Calculated properties

r2SCAN gives double perovskite Cs2AgInF6 an electron effective mass of 0.46 m_e.
r²SCAN+rVV10 predicts that monoclinic Ba2UAs3 in C2/m, no. 12 has an electron effective mass of 3.80 m_e.
r²SCAN+rVV10 predicts that monoclinic CsTlTcBr6 in C2, no. 5 has an electron effective mass of 16.00 m_e.
r²SCAN+rVV10 predicts that monoclinic Pb2HgO2IBr in Cm, no. 8 has an electron effective mass of 0.51 m_e.
r²SCAN+U predicts that rhombohedral MnSiF6 in R-3, no. 148 has an electron effective mass of 0.60 m_e.
r²SCAN+rVV10 gives tetragonal TlSe in I4/mcm an electron effective mass of 0.23 m_e. As measured, it has an electron mass of 0.3 m_e (conductivity and Hall effect).
r²SCAN+rVV10 gives triclinic C8H24AsGaSi2 in P-1, no. 2 an electron effective mass of 0.53 m_e.
r²SCAN+U+rVV10 predicts that rhombohedral Mg3MnI8 in R-3m, no. 166 has an electron effective mass of 1.10 m_e.
r2SCAN gives monoclinic MgTa2Rh3Sb3 in Cc, no. 9 an electron effective mass of 0.81 m_e.
r2SCAN predicts that Cs2PdPu3O12 in C2/m has an electron effective mass of 2.80 m_e.
r²SCAN+rVV10 gives triclinic NaP15 in P-1, no. 2 an electron effective mass of 1.00 m_e.
r²SCAN+rVV10 predicts that monoclinic CaHBr2 in C2/m, no. 12 has an electron effective mass of 1.10 m_e.
r2SCAN gives Zn3(PO4)2·H2O in P21/c an electron effective mass of 0.46 m_e.
r²SCAN+rVV10 predicts that triclinic C12H10Cl2CsN2O4 in P-1, no. 2 has an electron effective mass of 1.80 m_e.
r²SCAN+rVV10 predicts that monoclinic Cs3HoSc2Te6 in C2/m, no. 12 has an electron effective mass of 0.56 m_e.
r²SCAN+U gives InVBr2F in P4/mmm an electron effective mass of 0.25 m_e.
r2SCAN predicts that Cd2PdNpO6 in C2/m has an electron effective mass of 1.60 m_e.
r2SCAN gives KSc(SeO3)2 in Pnma an electron effective mass of 4.00 m_e.
r²SCAN+rVV10 gives cubic Zr(BH4)4 in P-43m, no. 215 an electron effective mass of 1.80 m_e.
r²SCAN+rVV10 predicts that monoclinic C6H12CuN2O4 in P2_1/c, no. 14 has an electron effective mass of 34.00 m_e.
r2SCAN predicts that orthorhombic Eu(HF2)2 in Fddd, no. 70 has an electron effective mass of 0.55 m_e.
r²SCAN+rVV10 predicts that trigonal TlPbAsF6 in P3, no. 143 has an electron effective mass of 0.86 m_e.
r2SCAN gives tetragonal CaCoN in P4/mmm, no. 123 an electron effective mass of 0.45 m_e.
r2SCAN predicts that Rb2CuCr4O14·2H2O in P-1 has an electron effective mass of 26.00 m_e.